First-principles data

Within LAK, TiPtAu2 in P4/mmm, #123 (remark: doubtful: it relaxed to a cell whose proportions differ from the given one's by over 8%) is found to have a volume of 17.6 Å³/atom.
Within HISS, platinum digermanide in Pnnm, #58 ((001) plane strained biaxially by +2%) is found to have a volume of 17.7 Å³/atom. Experimentally, unstrained PtGe2 (Pnnm) has a volume of 17.39 Å³/atom (diffraction).
Within rVV10, W3VSe4Te4 in Pmm2, #25 is found to have a volume of 24.0 Å³/atom.
lithium hydroselenide in Ama2, #40 was studied in PBE0, where its volume equals 18.4 Å³/atom.
tetragonal lead tungsten oxide (relaxed from I41/a) was studied in PET-MAD-S 1.6 (machine-learned potential), where its volume equals 15.0 Å³/atom. In experiments on it, the volume is 15.04 Å³/atom (290 K, diffraction).
Within DFT-r2SCAN, KNaAg2Se2 in P-3m1, #164 is found to have a volume of 24.5 Å³/atom.
K2GeCl6 in I4/m, #87 was studied in PET-MAD-S 1.6 (machine-learned potential), where its volume equals 25.9 Å³/atom.
Within DFT-r2SCAN, aluminum monophosphide in Cmc21, #36 is found to have a volume of 20.5 Å³/atom.
Ti2Ir in I4/mmm, #139 was studied in r²SCAN+rVV10, where its volume equals 15.2 Å³/atom.
Within DFT-PBEsol, RbTl2NbSe4 in I-42m, #121 (pressure: 1 GPa) is found to have a volume of 29.8 Å³/atom.
Within DFT-r2SCAN, Cs2Rb4OTe2 in C2/m is found to have a volume of 39.2 Å³/atom.
ordered ZnS0.75Te0.25 in R3m, #160 (-4.5% axial strain in the [0001] direction) was studied in PBE0, where its volume equals 21.5 Å³/atom.
Lu3CoNi2 in P4/mmm, #123 was studied in DFT-r2SCAN, where its volume equals 17.6 Å³/atom.
Within PET-OMat-S (machine-learned potential), ordered BeSe0.4Te0.6 in I-4m2, #119 is found to have a volume of 20.5 Å³/atom.
ordered CdS0.6Te0.4 in I-4m2, #119 (-0.75% axial strain in the [001] direction) was studied in DFT-PBEsol, where its volume equals 28.1 Å³/atom.
Ba2AgCu in R3m, #160 ((11-20) plane strained biaxially by -2%) was studied in DFT-HSE06, where its volume equals 39.1 Å³/atom.
Within DFT-HSE06, HfMoGe2 in Imm2 is found to have a volume of 18.0 Å³/atom.
Within r²SCAN+SOC, La4Hg3Zn in P4/mmm (at 8 GPa) is found to have a volume of 25.4 Å³/atom.
PbBi2S4 in R-3m, #166 was studied in r²SCAN+rVV10, where its volume equals 26.1 Å³/atom. As measured, PbBi2S4 (Pnma) has a volume of 25.19 Å³/atom (diffraction).
YCuSn in P4/nmm, #129 was studied in DFT-PBEsol, where its volume equals 21.3 Å³/atom.
hafnium(IV) sulfide in Fd-3m, #227 was studied in DFT-r2SCAN, where its volume equals 23.0 Å³/atom.
Within DFT-HSE06, Ag3Cu in P63/mmc is found to have a volume of 16.4 Å³/atom.
Within rVV10, HfTiTe4 in P2/m (at 4.5 GPa) is found to have a volume of 26.7 Å³/atom.
Within PET-OMAD-S (machine-learned potential), YScS2 in P4/mmm, #123 is found to have a volume of 18.9 Å³/atom.
MgZnGeS4 in I-4 was studied in DFT-PBEsol, where its volume equals 21.2 Å³/atom.
Within DFT (LDA), ordered Ge0.5Sn0.5S in C2/m, #12 is found to have a volume of 20.9 Å³/atom.
Within MACE-MPA-0 (machine-learned potential), TiSnTe2Se2 in C2, #5 is found to have a volume of 35.3 Å³/atom.
Within DFT-PBEsol, boron monophosphide in P63/mmc, #194 is found to have a volume of 10.1 Å³/atom. In experiments on BP (F-43m), the volume is 11.77 Å³/atom (diffraction).
Within DFT-PBEsol, LaPdBi2 in P4/nmm, #129 is found to have a volume of 26.4 Å³/atom.
niobium diphosphide in P6/mmm, #191 was studied in DFT (LDA), where its volume equals 14.1 Å³/atom.
Within PBEsol+D3(BJ), α-dilithium oxide is found to have a volume of 7.8 Å³/atom. Experimentally, it has a volume of 8.23 Å³/atom (diffraction).
Within DFT-HSE06, Rh2Ni2Mg3In in Fmmm is found to have a volume of 14.6 Å³/atom.